Computed values

Calculations on a sheet of GaS (+1.5% biaxial strain in its plane) with GGA-PBEsol (remark: doubtful) yield a hole mass (harmonic mean over directions) of 2.701 m_e.
Calculations on Sr₂HfZrO₆ (P4/mmm, tetragonal) (at a pressure of 10 GPa) with WC (remark: doubtful) yield a hole mass (harmonic mean over directions) of 1.179 m_e.
Calculations on B₂NP (Pmm2, orthorhombic) (at a pressure of 0.5 GPa) with GFN1-xTB (tight binding) (remark: doubtful) yield a hole mass (harmonic mean over directions) of 0.808 m_e.
Calculations on Mg₃ZnF₈ (Immm, orthorhombic) with GGA-PBEsol (remark: doubtful) yield a hole mass (harmonic mean over directions) of 2.801 m_e.
Calculations on PbAl₂O₄ (Ama2, orthorhombic) with GGA-PBE yield a hole mass (harmonic mean over directions) of 1.616 m_e.
With GGA-PBE, we obtain for In₂GaAlO₆ (P6̄m2, hexagonal) ((0001) plane strained biaxially by -1.5%) (remark: doubtful) a hole mass (harmonic mean over directions) of 2.173 m_e.
With r²SCAN, we obtain for HfGe₂SiO₈ (C2/m, monoclinic) a hole mass (harmonic mean over directions) of 1.613 m_e.
Calculations on AgCu5I6 (Pm) (-0.75% uniaxial strain along [010]) with PBE+D3+SOC yield a hole mass (harmonic mean over directions) of 0.407 m_e.
With LDA, we obtain for Al₂SeS (P6̄m2, hexagonal) a hole mass (harmonic mean over directions) of 0.466 m_e, a shear modulus (Hill average) of 19.66 GPa, a Young's modulus (Hill average) of 49.40 GPa, an elastic constant C11 of 108.2 GPa and an elastic constant C12 of 28.09 GPa.
With PBEsol+D3(BJ), we obtain for Na2ZnS2 (Ibam) a hole mass (harmonic mean over directions) of 0.703 m_e.
Calculations on tetragonal Ruddlesden-Popper Sr₃Hf₂O₇ (at a pressure of 6 GPa) with GGA-PBEsol yield a hole mass (harmonic mean over directions) of 1.325 m_e.
Calculations on MgZnO₂ (Cm, monoclinic) with GGA-PBEsol (remark: doubtful) yield a hole mass (harmonic mean over directions) of 1.014 m_e.
With GFN1-xTB (tight binding), we obtain for 3R-WS₂ (R3m, rhombohedral) ((0001) plane strained biaxially by -2.25%) a hole mass (harmonic mean over directions) of 0.705 m_e, an energy relative to the unstrained cell of 13.54 meV/atom and a mean in-plane stress, positive in tension of -5.923 GPa. When WS2 (single layer, P63/mmc) is measured, the hole mass is 0.4 m_e (monolayer, film, 110 K, ARPES).
Calculations on BiTaC₂ (R3m, rhombohedral) with PBE+D3(BJ) yield a hole mass (harmonic mean over directions) of 0.671 m_e.
Calculations on WMoS₄ (C2/m, monoclinic) (at a pressure of 1.5 GPa) with r2SCAN+rVV10 yield a hole mass (harmonic mean over directions) of 0.604 m_e.
With GGA-PBE, we obtain for LaYGa2O6 (R32) (remark: doubtful) a hole mass (harmonic mean over directions) of 1.721 m_e.